Computed values

[LDA] ordered MgGa1.5Al0.5O4 in No. 44, Ge_Ga (6-fold site), 1 in 6: lattice parameter along the a axis = 5.786 Å, lattice constant b = 5.841 Å, c-axis length = 8.168 Å, average nearest-neighbor distance at the 6-coordinate dopant site = 2.012 Å, relative variation of the volume per atom = 1.633 %
[r²SCAN] Al3NiPtTi in No. 38, (010) facet, 7.8 Å film (remark: doubtful: it includes the strain energy of another functional's geometry): surface energy per unit area = 1.8 J m⁻²
[LDA] VMn in Pm-3m, (110) surface, 15.9 Å film (remark: doubtful): surface energy per unit area = 3.6 J m⁻²
[GGA-PBE] rocksalt strontium monosulfide, (110) facet, 12.7 Å film: conduction band minimum below the vacuum level = 1.9 eV
[WC] rocksalt calcium monotelluride, (001) facet, 15.7 Å film: conduction band minimum below the vacuum level = 2.7 eV [measured: CaTe (Fm-3m): electron affinity = 3.53 eV (temperature dependence of conductivity and thermionic emission)]
[LDA] caesium hexachlorogermanate in No. 225, (111) facet, 5.7 Å film: average nearest-neighbour interatomic distance = 2.551 Å, slab thickness d between the centres of the outermost atoms = 2.734 Å, minimum distance between any two atoms = 2.298 Å
[PET-OMat-S (machine-learned potential)] FeTiS2 in No. 164, (10-10) facet, 8.7 Å film: surface energy per unit area = 0.5 J m⁻²
[r²SCAN] Al6O in No. 166, F_O, 1 in 4: lattice parameter along the a axis = 7.395 Å, c-axis length = 19.24 Å, average nearest-neighbor distance at the 3-coordinate dopant site = 1.956 Å, relative variation of the volume per atom = 1.099 %